Computed values

- tetragonal Ca2BeSb2 (space group I-42d, No. 122): r²SCANh volume 26.1 Å³ per atom
- pyrochlore Sc2Si2O7 (space group Fd-3m, No. 227): r²SCAN volume 9.1 Å³ per atom; vs experiment: Sc2Si2O7 (C2/m): volume 11.47 Å³/atom (diffraction)
- monoclinic Mg2ZnO3 (space group C2/m, No. 12): r²SCAN volume 9.4 Å³ per atom
- orthorhombic Ti3GeSi2 (space group Pnma, No. 62): r²SCAN volume 15.1 Å³ per atom
- GaAlSb2 (space group Pmm2): r²SCAN volume 29.2 Å³ per atom
- Ca4WSb4O13 (space group P4/m): r²SCAN+rVV10 volume 17.0 Å³ per atom
- monoclinic Al4Ge3O12 (space group C2/c, No. 15): r²SCAN volume 9.9 Å³ per atom
- orthorhombic Zn2ScTi2TaO10 (space group Pbcm, No. 57): r²SCAN volume 12.1 Å³ per atom
- cubic Zr3Sn (space group Pm-3m, No. 221): r²SCAN volume 22.3 Å³ per atom; vs experiment: Zr3Sn (Pm-3n): volume 22.31 Å³/atom (diffraction)
- tetragonal KInTe2 (space group I4/mcm, No. 140): r²SCANh volume 35.1 Å³ per atom; vs experiment: volume 33.53 Å³/atom (diffraction)
- tetragonal K2Zn13Te14 (space group P42/nmc, No. 137): r²SCAN+rVV10 volume 28.7 Å³ per atom
- orthorhombic MgGaCrO4 (space group Imma, No. 74): r²SCAN volume 10.4 Å³ per atom